compound	symmetry	functional	remark	ΔHf [eV atom⁻¹]	lab value
ZnSnSSe	P2/m, #10	r²SCAN-L	-	-0.44	-
RbAu5	P6/mmm, #191	DFT-HSE06	doubtful: it includes the strain energy of another functional's geometry	-0.16	-
YInS3	R3c, #161	DFT (LDA)	doubtful: it includes the strain energy of another functional's geometry	-1.39	-
AuPS2	Cm	PET-MAD-S 1.6+D3(BJ) (machine-learned potential)	-	-0.22	-
SrLaPd2P2	P-3m1, #164	DFT-HSE06	-	-1.35	-
BaAgAl2Si	Imm2, #44	DFT-r2SCAN	-	-0.31	-
Au4Mg3In5	P-43m	DFT (LDA)	-	-0.40	-
Ta4CO	C2/m, #12	SevenNet-0 (machine-learned potential)	-	-0.86	-
HfTi3Zn4	I4/mmm, #139	DFT-r2SCAN	-	-0.20	-
Ge2S3Te	P3m1, #156	r²SCAN+rVV10	-	-0.21	-
Ga3B4P7	I-4m2, #119	AM05	doubtful: it includes the strain energy of another functional's geometry	-0.21	-
Hf3CN2	Immm	DFT-PBEsol	-	-1.64	-
Mn2CuGe	P4/mmm, #123	N12	-	-0.10	-
ZrNb2Si2C5	P3m1, #156	DFT (LDA)	doubtful: it includes the strain energy of another functional's geometry	0.05	-
AlB2-type ScB2	-	mBEEF	-	-0.84	formation enthalpy = -307 kJ/mol (298 K, solute-solvent drop calorimetry)
VTaO4	F222, #22	r²SCAN+rVV10	not the ground state	-2.90	-
ScGaCO	R-3m, #166	DFT-r2SCAN	-	-1.60	-
Mn2FeSn3	Cmmm, #65	SevenNet-0 (machine-learned potential)	-	-0.03	-
ZnIn2SiN4	I-42m	DFT-HSE06	-	-0.34	-
Ti2NbCN2	Imm2	r²SCAN+rVV10	-	-1.53	-
Ba2In2O5	P4/mmm, #123	DFT-PBEsol	-	-2.08	-
Fe4SbAs	Imma, #74	SevenNet-l3i5 (machine-learned potential)	doubtful: it relaxed to a cell whose proportions differ from the given one's by over 8%	-0.03	-
Ag2POF5	Imm2, #44	MS1	-	-1.69	-
CsScGeBr3Cl3	P1, #1	DFT (LDA)	doubtful: it includes the strain energy of another functional's geometry	-1.75	-